Q: What does DFT-HSE06 give for Rb2CdGeSe4 [I-4] (+3% shear strain between [100] and [001])?
A: The calculated minimum direct band gap is 2.495 eV, the directional harmonic mean hole mass ⟨1/m_h*⟩⁻¹ is 0.860 m0, the elastic strain energy is 0.970 meV per atom and the shear stress is 0.309 GPa.

Q: What does GLLB-SC give for an atomically thin sheet of ScGeBiTe₄ (under an in-plane biaxial strain of +0.5%)?
A: The calculated minimum direct band gap is 1.555 eV.

Q: What does DFT-HSE06 give for orthorhombic SnLi₈GeO₈ [#38] (shear strain of +3% between the [010] and [001] directions)?
A: The calculated minimum direct band gap is 5.049 eV and the median photon energy of the optical transitions is 11.61 eV.

As measured, GaAgSe2 (I-42d) at ambient pressure has a band gap of 1.8 eV (powder, optical band gap).
Task: estimate the WC result for chalcopyrite GaAgSe₂ [#122] (under 4 GPa).
Answer: calculated minimum direct band gap 0.382 eV

Task: estimate the DFT-r2SCAN result for tetragonal Ta₂BiInO₈ [#82] (lattice fixed to that of InBiV₂O₈).
Answer: calculated minimum direct band gap 3.629 eV

Q: What does B3PW91 give for tetragonal LuSF [#129]?
A: The calculated minimum direct band gap is 2.778 eV.

Task: estimate the DFT-HSE06 result for monoclinic Pb₆S₂SeTe₃ [#12] ((001) plane strained biaxially by +1.5%, remaining dimensions unchanged).
Answer: calculated minimum direct band gap 1.137 eV and median photon energy of the optical transitions 2.790 eV

Experiment gives GaSe (P63mc) a band gap of 3.5 eV (film, 1 layer, 77 K, scanning tunnelling spectroscopy).
Q: What does HSE06+D3 give for δ-GaSe (+2.4% uniaxial deformation along [11̄00])?
A: The calculated minimum direct band gap is 1.660 eV, the elastic strain energy is 3.214 meV per atom and the uniaxial stress σ (positive in tension) is 2.138 GPa.

Task: estimate the RS-DDH result for tetragonal HfRb₄Se₄ [#121] (under biaxial strain of +0.75% in the (001) plane).
Answer: calculated minimum direct band gap 4.365 eV

Q: What does DFT-r2SCAN give for tetragonal ZrPb₂O₂Se₂ [#139] (+1% uniaxial deformation along [110])?
A: The calculated minimum direct band gap is 2.000 eV.

Q: What does RS-DDH give for trigonal MoCl₆ [#162] (under 0.5 GPa)?
A: The calculated minimum direct band gap is 2.204 eV.

In the lab, Bi2GeO5 (orthorhombic, Cmc21) shows an optical gap of 3.35 eV (powder, nanostructure, from absorption edge near 370 nm, nanosheet microflowers, UV-vis diffuse reflectance).
Task: estimate the DFT-HSE06 result for Bi2GeO5 [Cmc21].
Answer: calculated minimum direct band gap 3.850 eV

Task: estimate the DFT-r2SCAN result for BaZrTi2O7 [C2].
Answer: calculated minimum direct band gap 4.277 eV

Task: estimate the DFT (LDA) result for cubic NbKO₃ [#221] (+1% uniaxial deformation along [001]).
Answer: calculated minimum direct band gap 2.174 eV

Q: What does DFT-HSE06 give for ST12 Ge ((100) plane strained biaxially by +3%, remaining dimensions unchanged)?
A: The calculated minimum direct band gap is 0.736 eV, the median photon energy of the optical transitions is 2.735 eV, the elastic strain energy is 15.83 meV per atom and the average of the two in-plane principal stresses (tension taken as positive) is 4.145 GPa.

Task: estimate the DD-r2SCANH result for monoclinic C₈H₄N₂S₂ [#14].
Answer: calculated minimum direct band gap 5.089 eV